Computed values

PET-OMat-S (machine-learned potential) run on SmOF in Pnma finished: V/N = 13.6 Å^3/atom
PET-MAD-S 1.6 (machine-learned potential) run on rock-salt ScSe in Fm-3m finished: V/N = 20.3 Å^3/atom; vs experimental value: volume 20.09 Å³/atom (diffraction)
PET-OMat-S (machine-learned potential) run on tetragonal Ge2 La1 Rh1 Zn1 in I-4m2, No. 119 finished: V/N = 19.3 Å^3/atom
DFT (PBEsol) run on orthorhombic Co4 Fe1 Pd2 Pt3 in Pmm2, No. 25 finished: V/N = 12.9 Å^3/atom
MACE-MPA-0+D3(BJ) (machine-learned potential) run on tetragonal B2 C1 S1 in I-42d, No. 122 finished: V/N = 9.1 Å^3/atom
HSE12s run on tetragonal Au1 Ga1 Ni1 Pt1 in P4mm, No. 99 finished: V/N = 14.1 Å^3/atom
DFT (PBEsol) run on tetragonal Co1 Ir2 Ni1 in P4/mmm, No. 123 finished: V/N = 12.3 Å^3/atom
DFT (PBEsol) run on hexagonal Al3 Au1 La3 Si2 in P-62m, No. 189 finished: V/N = 21.9 Å^3/atom
DFT (r2SCAN) run on cubic Cr1 Ga1 Ta6 in Pm-3, No. 200 finished: V/N = 17.1 Å^3/atom
mBEEF run on orthorhombic Ge6 Nb2 W1 in C222, No. 21 finished: V/N = 15.4 Å^3/atom
DFT (r2SCAN) run on tetragonal Mo4 Ni1 Ta5 in P4/mmm, No. 123 finished: V/N = 16.2 Å^3/atom
DFT (r2SCAN) run on rhombohedral Ba2 Cu1 Ir1 in R3m, No. 160 finished: V/N = 35.3 Å^3/atom
DFT (r2SCAN) run on monoclinic Ag1 Ga1 In1 Li1 S4 in C2, No. 5 finished: V/N = 22.3 Å^3/atom
HSE06+D3 run on monoclinic Ag1 C8 Cu1 N6 in Cm, No. 8 finished: V/N = 15.4 Å^3/atom
PET-MAD-S 1.6 (machine-learned potential) run on Ba2Pt2Al3 in C2/m finished: V/N = 24.2 Å^3/atom
hybrid DFT (HSE06) run on orthorhombic Br3 Cl1 Fr3 K1 in Amm2, No. 38 finished: V/N = 47.4 Å^3/atom
hybrid DFT (HSE06) run on orthorhombic Cu2 In1 Sn1 in Pmc2_1, No. 26 finished: V/N = 18.2 Å^3/atom
PET-OMat-S (machine-learned potential) run on tetragonal Au1 Co1 Sn4 in P4/mmm, No. 123 finished: V/N = 22.9 Å^3/atom
MS-B86bl run on tetragonal Cu1 Ga2 Ni1 Zr8 in P422, No. 89 finished: V/N = 19.5 Å^3/atom
r²SCAN+D3(BJ) run on monoclinic Bi1 S1 Sb1 Se1 Te1 in Pm, No. 6 finished: V/N = 29.6 Å^3/atom
DFT (PBEsol) run on triclinic Ag2 Ni3 Rh1 in P1, No. 1 finished: V/N = 13.1 Å^3/atom
r²SCAN+D3(BJ) run on monoclinic Br1 Po1 Rh1 in C2/m, No. 12 finished: V/N = 25.9 Å^3/atom
PET-MAD-S 1.6 (machine-learned potential) run on monoclinic ordered Sc0.3In0.1Ga0.2Al0.4N in C2, No. 5 finished: V/N = 12.2 Å^3/atom
PET-MAD-S 1.6 (machine-learned potential) run on cubic Fe2 Sn1 Zr1 in Fm-3m, No. 225 finished: V/N = 14.9 Å^3/atom
DFT (r2SCAN) run on monoclinic Cl3 F1 H2 Na6 in Cm, No. 8 finished: V/N = 18.0 Å^3/atom
DFT (r2SCAN) run on hexagonal Hf1 Re2 in P6_3/mmc, No. 194 finished: V/N = 17.0 Å^3/atom
DFT (r2SCAN) run on tetragonal Ta1 Ti1 in P4/mmm, No. 123 finished: V/N = 17.6 Å^3/atom
DFT (r2SCAN) run on CsRb3Sr4Sb4 in I4mm finished: V/N = 46.7 Å^3/atom
SevenNet-0 (machine-learned potential) run on orthorhombic ordered CdSe0.125Te0.875 in Pmm2, No. 25 finished: V/N = 35.6 Å^3/atom
DFT (r2SCAN) run on orthorhombic Cu2 Ga1 Pt5 in Pbam, No. 55 finished: V/N = 14.2 Å^3/atom
PET-MAD-S 1.6 (machine-learned potential) run on Ti2GaC MAX phase in P63/mmc finished: V/N = 13.6 Å^3/atom
r²SCAN+D3(BJ) run on rhombohedral Ag3 Ga3 Mg1 in R-3, No. 148 finished: V/N = 18.6 Å^3/atom